Simulation summary

rev-vdW-DF2 gives hexagonal indium mononitride a bulk modulus of 127 GPa. Measurements on InN (P63mc) find a bulk modulus of 125.5 GPa (wurtzite, X-ray diffraction). PET-OMat-S (machine-learned potential) predicts that NbCoCu in Imma has a bulk modulus of 179 GPa. DFT (PBEsol) predicts that GeSi in Imm2 has a bulk modulus of 81 GPa. r2SCAN+D3(BJ)-ATM predicts that SnSiO4 in P-421m has a bulk modulus of 250 GPa. PET-OMat-S (machine-learned potential) predicts that CoFeMn2Ni12 in Pmmm has a bulk modulus of 175 GPa. PET-MAD-S 1.6 (machine-learned potential) gives RuAl in P213 (on the lattice of RuSi) a bulk modulus of 222 GPa. In the lab, unstrained RuAl (Pm-3m) shows a bulk modulus of 208 GPa (polycrystal, experimental column of Table 8). PET-OMat-S (machine-learned potential) gives HfNbN2 in Pmmn a bulk modulus of 286 GPa. PET-OMat-S (machine-learned potential) gives Cd4Ni in Im-3m a bulk modulus of 53 GPa. PET-OMat-S (machine-learned potential) predicts that Ge3Ru4Si in R3 has a bulk modulus of 172 GPa. DFT (PBE) gives Sn3Ge2 in P4/mbm a bulk modulus of 46 GPa. DFT-LDA gives thallium monochloride in Fm-3m a bulk modulus of 29 GPa. In experiments on TlCl (Pm-3m), the bulk modulus is 23.6 GPa. EAM (force field) predicts that CoCuTi in Imma has a bulk modulus of 142 GPa.